Computed values

Compound, Symmetry, System, Functional, Remark, Result, experiment
HgZn5Te6, Cm, -, MS2, -, conduction-band effective mass 0.08 mₑ, -
CoNi3, No. 139, -, r2SCAN meta-GGA, -, density of electronic states g(E) within roughly 0.2 eV on either side of the Fermi level 1.149 states/eV per atom; average vF 2.825 10⁵ m/s; spin polarization near the Fermi level -76.78 %; maximum spin magnetic moment on a single atom 1.918 μ_B, "CoNi3 (Fm-3m): ordered moment = 1.9 μB (for Co, neutron diffraction)"
AgAlGe, No. 216, -, MACE-MPA-0 (machine-learned potential), -, C11 62.99 GPa; C12 63.44 GPa; C44 -3.44 GPa, -
C14 YOs2, No. 194, -, TPSS, -, density of electronic states g(E) within roughly 0.4 eV on either side of the Fermi level 0.911 states/eV per atom, -
AlB2-type ZrB2, P6/mmm, -, DFT (PBE), without LO-TO splitting, highest Γ-point phonon frequency 772 cm-1, -
CsCl-type ruthenium aluminide, -, -, DFT (PBEsol), -, average volume per atom 13.2 Å^3/atom, volume = 13.39 Å³/atom (diffraction)
Pb2ZrSnO6, No. 38, -, r2SCAN meta-GGA, -, E_form -2.19 eV atom⁻¹, -
W2TeO9, No. 123, -, PET-OMat-S (machine-learned potential), -, G_VRH 130.0 GPa; Hill-averaged Young's modulus 317.4 GPa; C11 567.0 GPa; C12 10.25 GPa; C13 -1.46 GPa; C33 554.5 GPa, -
InGa6As7, No. 160, -, PET-MAD-S 1.6+D3(BJ) (machine-learned potential), -, lowest zone-center optical phonon frequency (negative if imaginary) 31.28 cm-1, -
21R-silicon carbide, -, ε_biax = +0.8% in the (10-10) plane, DFT (PBEsol), -, reciprocal of the direction-averaged inverse hole effective mass 0.658 mₑ; elastic strain energy 2.194 meV/atom; mean in-plane normal stress in the tension-positive convention 4.263 GPa, "unstrained SiC (α, hexagonal, P63mc): hole mass = 1 m_e"
Ru4Ir3, No. 156, "uniaxially strained by +1.5% along [11-20], zero transverse strain", CHGNet 0.3.0 (machine-learned potential), -, elastic strain energy 3.773 meV/atom; uniaxial stress (tension positive) 5.663 GPa, -
NaLi2F3, No. 10, ε_biax = -1% in the (010) plane, HSE06@PBE, -, computed minimum vertical band gap 9.934 eV, -
CrPCl, No. 156, -, DFT-LDA, -, average volume per atom 17.5 Å^3/atom, -
SnZrO3, No. 160, "+1% biaxial strain in (0001), no Poisson relaxation", PBE+D3(BJ)-ATM, -, lowest zone-center optical phonon frequency (negative if imaginary) 133.6 cm-1; average high-frequency dielectric constant 5.794; orientationally averaged refractive index in the long-wavelength limit 2.407; optical anisotropy Δn (ne − no) -0.121, -
Ge5Si3, P3m1, +1% uniaxial strain along [11-20], HSE06 hybrid DFT, -, computed minimum vertical band gap 0.769 eV, -
ScInGa2O6, R3, +0.75% biaxial strain in the (0001) plane, DFT (PBEsol), doubtful, reciprocal of the direction-averaged inverse hole effective mass 2.790 mₑ, -
AlBN2, P-6m2, -, HSE06 hybrid DFT, -, computed Eg 3.78 eV, -
MoSi2-type Au2Al, -, -, PET-OMat-S (machine-learned potential), -, average volume per atom 16.7 Å^3/atom, -
Ge3Si13, Cm, +2% uniaxial strain along [100], Tersoff (force field), -, elastic strain energy 4.141 meV/atom; uniaxial stress (tension positive) 3.230 GPa, -
zinc tin nitride, No. 166, -, DFT (PBEsol), -, lowest zone-center optical phonon frequency (negative if imaginary) 69.26 cm-1, -
Ge3Si, Cm, -1.5% biaxial strain in the (001) plane, HSE06@PBE, -, computed Eg 0.86 eV, -
Ta2NbSi6, C222, -1% biaxial strain in the (001) plane, PET-OMat-S (machine-learned potential), -, average volume per atom 14.5 Å^3/atom, -
AgSn2, No. 225, -, MS2, -, computed Eg 0.00 eV, -
ordered Ga0.5Al0.5N, No. 156, uniaxial [0001] strain of +1.5%, DFT (PBE), -, average volume per atom 11.3 Å^3/atom, -
Al4Te2SeS, Pm, -, HSE06@PBE, -, computed Eg 2.13 eV, -
La2Pt2O7, Fd-3m, -, HSE06@PBE, -, computed minimum vertical band gap 2.877 eV, -
Zr3GeO8, No. 38, -, r2SCAN meta-GGA, -, E_form -3.17 eV atom⁻¹, -
MnFe3, No. 221, ε_biax = +0.5% in the (001) plane, DFT (PBEsol), doubtful; without LO-TO splitting, highest Γ-point phonon frequency 204 cm-1, -
IrNiGeSi, No. 6, -, DFT (PBE), -, E_form -0.45 eV atom⁻¹, -
HgMg2S3, No. 186, -, MACE-MPA-0 (machine-learned potential), -, lowest zone-center optical phonon frequency (negative if imaginary) 21.41 cm-1, -
LuYSc2O6, No. 123, -, AM05, -, conduction-band effective mass 0.54 mₑ, -
yttrium tantalate, No. 125, -, DFT (PBEsol), -, density ρ 7.760 g/cm3; average distance from each atom to its closest neighbor 1.966 Å; a 5.309 Å; cell length c 5.070 Å; average nearest-neighbor distance at the 6-coordinate Y site 2.332 Å, YTaO4 (phase not stated): density = 7.5 g/cm³ (Nb-activated phosphor)